{"formula": "Ga7P5Sb2", "sg": "#8", "case": "substitutional Zn impurity at the Ga site (Zn_Ga) (site 3 of 7), substituted fraction x = 1/21", "xc": "HSE06 hybrid DFT", "remark": "doubtful: it includes the strain energy of another functional's geometry", "substitution energy [eV]": 0.09}
{"formula": "tantalum phosphide", "sg": "#109", "case": "substitutional Nb impurity at the Ta site (Nb_Ta), 10% Nb-doped", "xc": "HSE06 hybrid DFT", "theoretical gap between filled and empty levels [eV]": 0.000}
{"formula": "SrY2O4", "sg": "Cmcm", "case": "Na substituting for Sr, 1 in 4", "xc": "DFT (PBEsol)", "net spin moment of the cell [μB]": 0.998, "largest spin moment on one atom [μB]": 0.111}
{"formula": "C49 zirconium disilicide", "xc": "DFT (PBEsol)", "lattice constant a [Å]": 3.674, "lattice constant b [Å]": 14.57, "lattice constant c [Å]": 3.657, "density [g/cm³]": 5.003, "mean distance to the nearest neighbour [Å]": 2.566, "shortest distance between two atoms [Å]": 2.411, "experiment": "a = 3.706, b = 14.735, c = 3.672 Å (diffraction, on the paper's own axes), density = 4880 kg/m³, or 4.88 g/cm³ (orthorhombic)"}